We ran SCAN on Cr₂NPtW (P4/mmm) and found that its magnetic moment is 0.00 Bohr magnetons per atom.

We ran DFT-LDA on CoMn₂O₆Ti (R3) and found that its magnetic moment is 0.40 Bohr magnetons per atom.

When H4NiO2Br2 (C2/m) is calculated with PBEsol+SOC, the magnetic moment is 0.22 Bohr magnetons per atom.

We ran DFT-LDA on KRhF6 (R-3) and found that its magnetic moment is 0.25 Bohr magnetons per atom.

We ran r²SCAN on Ba₂O₆RuSr (R3̄) and found that its magnetic moment is 0.20 Bohr magnetons per atom.

In experiments on Fe (bcc, Im-3m), the saturation moment per atom is 2.2 μB (0 K). We ran DFT-LDA on bcc Fe (Im3̄m) (magnetic configuration: parallel) and found that its magnetic moment is 2.02 Bohr magnetons per atom.

We ran DFT-LDA on TaMnPt2 (I4/mmm) and found that its magnetic moment is 0.59 Bohr magnetons per atom.

When Fe₃NiO₆ (Cmmm) (-4.5% uniaxial strain parallel to [001]) is calculated with GGA-PBEsol, the magnetic moment is 0.27 Bohr magnetons per atom.

When NiPt₉Ta₂ (P4/mmm) is calculated with r²SCAN, the magnetic moment is 0.12 Bohr magnetons per atom.

We ran N12 on MoNiO₄ (Cmcm) (up-up-down-down spin configuration) and found that its magnetic moment is 0.00 Bohr magnetons per atom.

When Cr₄InNiSe₈ (F4̄3m) is calculated with vdW-DF2 (remark: doubtful: the cell isn't fully relaxed), the magnetic moment is 0.93 Bohr magnetons per atom.

We ran MS-PBEl on FeGa₂IrLa (I4̄m2) and found that its magnetic moment is 0.47 Bohr magnetons per atom.

We ran AK13 on Cd₂Mn₂SSe₃ (P1) (+1.2% uniaxial strain parallel to [001]) and found that its magnetic moment is 0.00 Bohr magnetons per atom.

When CoNbO₃ (R3̄) is calculated with rMS-RPBEl (remark: not the ground state), the magnetic moment is 0.40 Bohr magnetons per atom.

When Se₈V₃Zr (R3̄m) is calculated with rev-vdW-DF2, the magnetic moment is 0.23 Bohr magnetons per atom.

When Fe2In3 (P-3m1) (-1% biaxial strain in the (0001) plane) is calculated with HSE, the magnetic moment is 1.01 Bohr magnetons per atom.

We ran rev-vdW-DF2 on AgCl₃Co (Cmc2₁) and found that its magnetic moment is 0.60 Bohr magnetons per atom.

Experiment gives unstrained Co2GeMn (Fm-3m) a saturation moment per atom of 1.278 μB (saturation magnetisation). We ran GGA-PBEsol on full-Heusler Co₂GeMn (biaxial ε∥ = -1.6%, (001) plane) and found that its magnetic moment is 1.25 Bohr magnetons per atom.

When IrO₁₂RuSr₈ (R3̄) is calculated with r²SCAN, the magnetic moment is 0.14 Bohr magnetons per atom.

We ran PBEsol+SOC on AlFe₆Ir (R3̄m) and found that its magnetic moment is 1.88 Bohr magnetons per atom.

We ran optPBE-vdW on CrMnSb2O8 (Cmmm) (+2.25% shear strain between [010] and [100]) and found that its magnetic moment is 0.57 Bohr magnetons per atom.

Measurements on F6NiPt (R-3) find a saturation moment per atom of 0.136 μB (LiSbF6 type, 4.2 K, magnetization vs 1/H). When F₆NiPt (R3̄) is calculated with HISS, the magnetic moment is 0.25 Bohr magnetons per atom.

When AlCr (Fd3̄m) is calculated with r²SCAN+SOC, the magnetic moment is 0.00 Bohr magnetons per atom.

When AuNi₅ (C2/m) (external pressure of 16 GPa) is calculated with HSEsol, the magnetic moment is 0.74 Bohr magnetons per atom.